We ran DFT (PBE) on Zn2HgS2Se (space group Cm) and found that its hole eff. mass (directional harmonic avg.) is 0.199 m₀.
We ran DFT (PBE) on MoFe (space group Cmme) (+2% uniaxial strain along [100]) and found that its magnetic moment per atom is 1.05 Bohr magnetons per atom.
We ran DFT-LDA on Co2NiAl6 (space group P-3m1) and found that its average volume per atom is 14.4 Å^3/atom.
When ordered SrZr0.5Ti0.5O3 (space group Pmm2) is calculated with DFT (PBEsol), the calculated Eg is 2.45 eV.
We ran DFT (PBEsol) on KLaRu2O6 (space group Amm2) (+1.2% biaxial strain in the (001) plane) and found that its longest Ru–neighbour distance in the first coordination sphere is 2.065 Å and its out-of-plane strain ε⊥ for the (001) orientation is -1.235 %.
We ran DFT (PBEsol) on Ag6InSn (space group P4/mmm) (-1% uniaxial strain along [001]) and found that its average volume per atom is 17.9 Å^3/atom.
When alpha-cristobalite SiO2 (space group P41212) is calculated with DFT (PBE), the average volume per atom is 15.4 Å^3/atom. In experiments on SiO2 (P41212), the volume is 14.40 Å³/atom (338 K, diffraction).
We ran DFT (PBE) on Sr2HfTiO6 (space group I4/m) (remark: doubtful) and found that its hole eff. mass (directional harmonic avg.) is 2.018 m₀.
We ran DFT (PBEsol) on HfWTi2O8 (space group P-4m2) (+3% biaxial strain in the (110) plane) and found that its highest spin magnetic moment among all atomic sites is 0.492 μB.
When FeS (space group P63mc) is calculated with DFT (r2SCAN) (remark: doubtful), the D(E) averaged from about 0.2 eV below to about 0.2 eV above EF is 0.953 states/eV per atom and the average Fermi velocity is 2.977 10⁵ m/s.
We ran DFT (PBE) on Co (space group Fm-3m) (+1.2% biaxial strain in the (001) plane) and found that its magnetic moment per atom is 1.67 Bohr magnetons per atom. When unstrained Co (close-packed cubic, Fm-3m) is measured, the saturation moment per atom is 1.7 μB.
We ran WC on HfMoN2 (space group P4/mmm) and found that its calculated Eg is 0.00 eV.